Computed values

| Formula | Symmetry | System | Method | Remark | Volume [Å^3/atom] | observed |
|---|---|---|---|---|---|---|
| ScNbO4 | Cmc21 | +1.6% biaxial strain in the (001) plane | PBEsol | - | 12.9 | - |
| CaMgPt2Al | I-4m2 | - | HSE06 | - | 19.6 | - |
| Ti2Pd2InGa | P-6m2 | - | PET-OMAD-S (machine-learned potential) | - | 15.9 | - |
| platinum fluoride PtF3 | R-3c | - | HSE06 | doubtful: it relaxed to a cell whose proportions differ from the given one's by over 8% | 15.5 | - |
| tantalum zirconium molybdenum phosphide TaZrMo2P4 | Pmm2 | - | mBEEF | - | 15.4 | - |
| intermetallic MnPd2Cu | Fm-3m | - | r²SCAN | - | 14.0 | - |
| ScInCaSe3 | Cmcm | - | MACE-MPA-0 (machine-learned potential) | - | 27.8 | - |
| Sr2Ni2In5Sn | C2 | - | r²SCAN | - | 24.4 | - |
| orthorhombic SnTi3 | - | - | r²SCAN+SOC | - | 17.8 | - |
| Nb3TaAsP3 | Cm | - | PBEsol | - | 15.9 | - |
| MnGaSi | I4/mmm | -1% biaxial strain in the (001) plane | SG4 | - | 13.0 | - |
| intermetallic IrPtCuGa | F-43m | - | PET-OMAD-S (machine-learned potential) | - | 13.4 | - |
| ReO3 | P4/mmm | - | r²SCAN | - | 13.1 | ReO3 (Pm-3m): volume = 13.02 Å³/atom (diffraction) |
| pyrite-type PtSb2 | Pa-3 | -1.5% biaxial strain in the (001) plane | rev-vdW-DF2 | - | 22.6 | unstrained PtSb2 (Pa-3): volume = 22.28 Å³/atom (diffraction) |
| MAX-phase GaNb2C | - | under biaxial strain of -0.75% in the (0001) plane | r²SCAN+D3(BJ)-ATM+SOC | - | 14.2 | - |
| chalcopyrite CuBS2 | - | under biaxial strain of +1% in the (110) plane | LDA | - | 13.7 | - |
| AuAg2Pt3Ca3Sr3 | C2 | - | PBEsol | - | 25.4 | - |
| TiPtSi | F-43m | at 3 GPa | PBEsol | - | 16.3 | - |
| beryllium tin phosphide BeSnP2 | I-42d | - | r²SCAN | - | 19.9 | - |
| magnesium platinum carbide Mg2Pt6C | Fm-3m | - | LDA | - | 14.0 | - |
| intermetallic TiZnRhGa | I-4m2 | - | PBEsol | - | 14.0 | - |
| Eu2Pd3 | Immm | - | r²SCAN | - | 22.1 | - |
| intermetallic Nb2Ru | Fmmm | - | MACE-MPA-0 (machine-learned potential) | - | 16.6 | - |
| intermetallic TaCu5 | P-62m | - | HSE06 | - | 12.9 | - |
| intermetallic Ta4Pt3 | P6/mmm | - | EAM (force field) | - | 17.4 | - |
| intermetallic LaTi2PdRh | I4mm | - | r²SCAN | - | 20.3 | - |
| BaSeCl | Immm | - | r²SCAN | - | 34.2 | - |
| Zn3Se2Te | P3m1 | - | PBEsol+U+D4 | - | 23.8 | - |
| NaNO2 | Imm2 | - | GAM | - | 13.8 | volume = 13.00 Å³/atom (30 K, diffraction) |
| epsilon-TaN | P-62m | pressure: 2 GPa | HISS | - | 11.1 | TaN (P-62m) at ambient pressure: volume = 11.34 Å³/atom (diffraction) |
| intermetallic Rh2In3 | P-3m1 | pressure: 4 GPa | r²SCAN+rVV10 | - | 18.4 | - |
| tantalum tungsten nitride TaW2N3 | Cm | - | r²SCAN | - | 10.4 | - |